Simulation summary

Within r2SCAN+D3(BJ), C substituting for N (3-fold site) in Hf3N2O3 in Cmc21 (1 in 8) is found to have a calculated largest gap near E_F of 1.933 eV and a calculated energy gap between occupied and unoccupied states of 0.912 eV. Within optB88-vdW, a Zn substitutional on Cu in CuRh2Si in Fm-3m, no. 225 (1-in-8 replacement) (remark: doubtful: it includes the strain energy of another functional's geometry) is found to have a substitutional energy of -0.7 eV. Ca substituting for Zn (site 2 of 2) in Zn3Ta2O8 in C2/c (1 in 6) was studied in DFT-HSE06, where its calculated largest gap near E_F equals 5.267 eV and its calculated energy gap between occupied and unoccupied states equals 5.267 eV. In the lab, undoped Zn3Ta2O8 (C2/c) shows a band gap of 4.5 eV (powder, UV-Vis diffuse reflectance). Within DFT-r2SCAN, Au3BiGa4Sr2 in P-4m2, no. 115 is found to have a density of states within about 0.4 eV of the Fermi energy of 0.357 states/eV per atom. The (10-11) surface of AlB2 in P6/mmm, no. 191 (6.1 Å thick) was studied in DFT-PBEsol, where its surface energy per unit area equals 1.9 J/m². The (100) surface of DyAu2Al2 in P4/nmm (4.3 Å film) was studied in PET-OMat-S (machine-learned potential), where its surface energy per unit area equals 1.1 J/m². Within DFT-r2SCAN, the (110) surface of Mg2ScZn in P4mm, no. 99 (4.4 Å thick) is found to have a mean nearest-neighbour distance of 2.812 Å, a film thickness (nucleus to nucleus) of 2.578 Å and a shortest nearest-neighbor distance of 2.722 Å. A neutral vacancy on the Au sublattice in AgAu2InSb2 in P-4m2, no. 115 (24-atom supercell) was studied in HSEsol, where its density of states within about 0.4 eV of the Fermi energy equals 0.333 states/eV per atom.